Formula  Space group  Theory  Result  lab value
Cu2Pt3Ti  Cmmm, No. 65  r2SCAN  DOS at the Fermi level (SOC included) 0.38 per eV per atom; atomization energy per atom with SOC 5.25 eV per atom  -
C10H10O4  P-1, No. 2  r2SCAN+rVV10  cell volume per atom 9 A^3/atom  volume = 9.78 Å³/atom (293 K, diffraction)